Computed values

With DFT-r2SCAN, we obtain for HoOCl (space group P4/nmm) (at 600 K) a cutoff frequency for 50% of the phonon heat transport in 100 nm grains of 115 cm^-1 and a cutoff frequency for 90% of the phonon heat transport in 100 nm grains of 461 cm^-1. Calculations on ZnCu2O4 (space group I41/amd, no. 141) (calculated at 600 K) with DFT-r2SCAN yield a κ_lat (a axis) of 16 W/m·K, a lattice thermal conductivity κ_l in the b direction of 16 W/m·K and a lattice thermal conductivity along the c axis of 3.2 W/m·K. With DFT-r2SCAN, we obtain for Zr2Co2In (space group P4/mbm) a mean linear CTE at room temperature of 9.2 ppm/°C, a linear thermal expansivity α averaged over the range 300–1000 K of 9.7 ppm/°C, a mean linear CTE at room temperature (full QHA) of 9.6 ppm/°C, an electronic component α_e of the coefficient of thermal expansion of 0.1 ppm/°C, a thermodynamic Gruneisen parameter (300 K) of 1.46 and an isochoric temperature derivative of pressure at room temperature of 3.4 MPa/K. With DFT-r2SCAN, we obtain for LiZn(SO4)F (space group Pnma) an average Li vibrational frequency ω_av of 321 cm^-1, an average Zn vibrational frequency ω_av of 176 cm^-1, an average S vibrational frequency ω_av of 695 cm^-1, an average O vibrational frequency ω_av of 516 cm^-1 and an average F vibrational frequency ω_av of 282 cm^-1. With r2SCAN+rVV10, we obtain for InCd2AgS4 (space group I-42m, no. 121) a mean coefficient of linear thermal expansion at 200 K of 2.1 ppm/°C, a mean coefficient of linear thermal expansion at room temperature of 3.1 ppm/°C, a mean coefficient of linear thermal expansion at 400 K of 3.5 ppm/°C, a mean coefficient of linear thermal expansion at 500 K of 3.7 ppm/°C, a mean coefficient of linear thermal expansion at 700 K of 3.9 ppm/°C and a mean coefficient of linear thermal expansion at 1000 K of 4.0 ppm/°C. With r2SCAN+rVV10, we obtain for SnSc2Te4 (space group C2/m, no. 12) a Sc–Te nearest-neighbor distance of 2.88 Å and a Sn–Te nearest-neighbor distance of 3.15 Å. Calculations on electron transport in Pb2HF10P (space group P-1, no. 2) with HSE06 + SOC yield a S (900 K, doping 1e+18 cm⁻³) of -810 μV/K, a S (900 K, doping 1e+19 cm⁻³) of -611 μV/K, a S (900 K, doping 1e+20 cm⁻³) of -412 μV/K and a S (900 K, doping 1e+21 cm⁻³) of -212 μV/K. Calculations on Co2TiO4 (space group Imma) with r2SCAN+U (remark: has imaginary modes) yield a most imaginary phonon frequency of -116 cm^-1, a phonon cut-off frequency ν_max of 693 cm^-1 and a frequency of the highest longitudinal optical (LO) mode at the Γ point of 693 cm^-1. With r2SCAN + SOC, we obtain for CdSnSbAs (space group Cc) (remark: The undoped crystal's own electrons and holes change the coefficient by 10 μV/K or more up to 10¹⁹ per cm³ at 300 K, up to 10¹⁹ at 600 K and up to 10²⁰ at 900 K, and the second set's often at heavier doping and lower temperature too. Those values, of which some even have their sign reversed, hang on the gap, and on giving electrons and holes the same relaxation time. r2SCAN usually makes a gap too narrow. HSE06 gives these bands a gap of 0.09 eV) a σ/τ in the direction of maximum conductivity at zero doping and T = 300 K of 0.52 ×10¹⁸ per Ω m s, a σ/τ in the direction of maximum conductivity at zero doping and T = 600 K of 1.5 ×10¹⁸ per Ω m s, a σ/τ in the direction of maximum conductivity at zero doping and T = 900 K of 2.8 ×10¹⁸ per Ω m s, a relaxation-time-normalized conductivity at room temperature (undoped, second-highest principal value) of 0.29 ×10¹⁸ per Ω m s, a relaxation-time-normalized conductivity at 600 K (undoped, second-highest principal value) of 1.0 ×10¹⁸ per Ω m s and a relaxation-time-normalized conductivity at 900 K (undoped, second-highest principal value) of 2.0 ×10¹⁸ per Ω m s. Calculations on SnCrS3 (space group R-3, no. 148) with r2SCAN+rVV10 (remark: without LO-TO splitting) yield a highest Γ-point phonon frequency of 360 cm^-1. With DFT-r2SCAN, we obtain for Bi2ErO4Br (space group P4/mmm, no. 123) a mean atomic volume of 17.2 Å^3/atom. As measured, it has a volume of 17.02 Å³/atom (diffraction). Calculations on SnGa4Sb2Se (space group I-42m, no. 121) with HSE06 + SOC yield an undoped a-axis Seebeck coefficient at room temperature of -717 μV/K, an undoped a-axis Seebeck coefficient at 600 K of -350 μV/K, an undoped a-axis Seebeck coefficient at 900 K of -247 μV/K, a Seebeck coefficient along c at zero doping and T = 300 K of -653 μV/K, a Seebeck coefficient along c at zero doping and T = 600 K of -347 μV/K and a Seebeck coefficient along c at zero doping and T = 900 K of -237 μV/K.